{"formula": "(001)-oriented Y8BiSc7O24 surface", "sg": "P-1", "xc": "DFT (r2SCAN)", "surface energy [J/m2]": 1.33}
{"formula": "(110)-oriented Ta3Ru3Pt2 surface", "sg": "Pmmm", "xc": "DFT (r2SCAN)", "surface energy [J/m2]": 2.74}
{"formula": "Nb5Si4", "sg": "P4_12_12", "xc": "DFT (r2SCAN)", "elongation of the equilibrium shape": 1.12, "flatness of the equilibrium shape": 1, "share of the equilibrium shape on its main form of face [%]": 32.6, "mean surface energy of the equilibrium shape [J/m²]": 1.93, "formation energy of a 5 nm particle [eV per atom]": -0.406, "sphericity of the equilibrium shape": 0.95}
{"formula": "ordered Ga0.5Al0.5Sb", "sg": "R3m", "xc": "mBJ", "computed band gap in mBJ [eV]": 0.99}
{"formula": "WZn3", "sg": "Pm-3m", "xc": "derived from r2SCAN, and from the RPA on the lowest face (on RPBE's orbitals, with r2SCAN's relaxation)", "ratio of shear modulus times atomic spacing to surface energy by the RPA": 10.5}
{"formula": "BaLa2Ru", "sg": "R-3m", "xc": "DFT (r2SCAN)", "bulk modulus [GPa]": 21}
{"formula": "(100)-oriented Sc2GeSe surface", "sg": "I4_1/amd", "xc": "r2SCAN+rVV10", "work function [eV]": 4.11}
{"formula": "SrNb2O6", "sg": "Pbam", "xc": "hybrid DFT (HSE06)", "computed band gap [eV]": 4.12, "measured": "SrNb2O6 (P21/c): band gap 4.18 eV (powder, UV-vis diffuse reflectance absorption edge)"}
{"formula": "Bi2TiO5", "sg": "Cmc21", "case": "(110) surface", "xc": "r2SCAN+rVV10", "surface energy [J/m2]": 0.98}
{"formula": "(130)-oriented KTb2CuS4 surface", "sg": "Cmcm", "xc": "r2SCAN+rVV10", "remark": "4f levels left out", "semilocal electron affinity [eV]": 3.27, "semilocal ionisation energy [eV]": 4.37}
{"formula": "Cs3Mo15Te17", "sg": "P6_3/m", "xc": "DFT (r2SCAN)", "bulk modulus [GPa]": 29}
{"formula": "Ba2AlGe2", "sg": "Ibam", "case": "(130) surface", "xc": "DFT (r2SCAN)", "surface energy [J/m2]": 0.47}
{"formula": "(100)-oriented Ca3Zr2O7 surface", "sg": "Cmc2_1", "xc": "the study of adsorption in HSE06+D4 (starting from r2SCAN's structures)", "adsorption energy of F by HSE06+D4 [eV]": 0.609}
{"formula": "BiRuO5", "sg": "P1", "xc": "r2SCAN+rVV10", "density [g/cm³]": 5.86, "energy above competing phases [meV/atom]": 159, "cohesive energy [eV/atom]": 4.25}
{"formula": "La3Ni3Al", "sg": "Cmcm", "xc": "r2SCAN+rVV10", "net magnetic moment [μB/atom]": 0.00}
{"formula": "(100)-oriented RuAsSe surface", "sg": "P2_1/c", "xc": "DFT (r2SCAN)", "work function [eV]": 4.95}
{"formula": "T2-MgAl2C2", "xc": "DFT (r2SCAN)", "density [g/cm³]": 2.99, "energy above competing phases [meV/atom]": -38, "cohesive energy [eV/atom]": 5.02}
{"formula": "La4Mg7Ge6", "sg": "C2/m", "xc": "DFT (r2SCAN)", "shear modulus [GPa]": 45, "Young's modulus [GPa]": 109}
{"formula": "CaTi2N3", "sg": "P-3m1", "case": "rich: N", "xc": "DFT (r2SCAN)", "surface energy of the lowest termination of the easiest face at the N-rich limit [J/m²]": 1.03, "work function of the lowest termination of the easiest face at the N-rich limit [eV]": 2.37}
{"formula": "ScAuZn4", "sg": "I-4m2", "xc": "DFT (r2SCAN)", "volume [Å³/atom]": 15.8}
{"formula": "BaNpO4", "sg": "Pbcm", "xc": "r2SCAN+U", "computed band gap [eV]": 2.46}
{"formula": "Ga7VMo8O32", "sg": "Fmm2", "xc": "r2SCAN+U", "shear modulus [GPa]": 102, "Young's modulus [GPa]": 265}
{"formula": "PbLa2Te4", "sg": "I-42d", "xc": "G0W0@r2SCAN (with r2SCAN's spin-orbit coupling added)", "computed least direct gap by G0W0 with spin-orbit coupling [eV]": 1.42, "computed excess of the least direct gap over the band gap by G0W0 with spin-orbit coupling [eV]": 0.00}
{"formula": "Th4GeSe3", "sg": "I4/mmm", "xc": "DFT (r2SCAN)", "formation energy [eV/atom]": -1.57}
{"formula": "Ir3Si2", "sg": "Pnma", "xc": "DFT (r2SCAN)", "density [g/cm³]": 14.28, "energy above competing phases [meV/atom]": 273, "states at Fermi level [per eV per atom]": 0.50, "measured": "Ir3Si2 (hexagonal, P63/mmc): density 15.22 g/cm³"}
{"formula": "NiIr2", "sg": "Immm", "case": "interstitial O", "xc": "DFT (r2SCAN)", "binding energy of one added O atom [eV]": -1.04, "volume that one added O atom takes up [Å³]": 10.9, "change of the cell's net moment with one O atom added [μB]": 1.78}
{"formula": "(010)-oriented ordered ZnTe0.8Se0.2 surface", "sg": "Imm2", "xc": "r2SCAN+rVV10", "surface energy [J/m2]": 0.44}
{"formula": "Ag2CuAsO4", "sg": "P1", "xc": "DD-r2SCANH with spin-orbit coupling", "computed band gap [eV]": 1.25}
{"formula": "La5AgTe4", "sg": "C2/m", "xc": "hybrid DFT (HSE06)", "computed band gap [eV]": 0.00}
{"formula": "Ti3Al2", "sg": "R-3m", "xc": "DFT (r2SCAN)", "shear modulus [GPa]": 61, "Young's modulus [GPa]": 155}
{"formula": "Y2MgIr2", "sg": "P4/mbm", "xc": "DFT (r2SCAN)", "density [g/cm³]": 9.20, "energy above competing phases [meV/atom]": 120, "cohesive energy [eV/atom]": 5.52, "states at Fermi level [per eV per atom]": 0.58}
{"formula": "Ag2CdSiTe2Se2", "sg": "C2", "xc": "hybrid DFT (HSE06)", "computed least direct gap [eV]": 1.33, "computed band gap with spin-orbit coupling [eV]": 1.17}